diindium pentatelluride(I) by r²SCAN+rVV10 → atomic volume 35.1 Å³ per atom [expt.: In2Te5 (C2/c): volume 35.19 Å³/atom (diffraction)]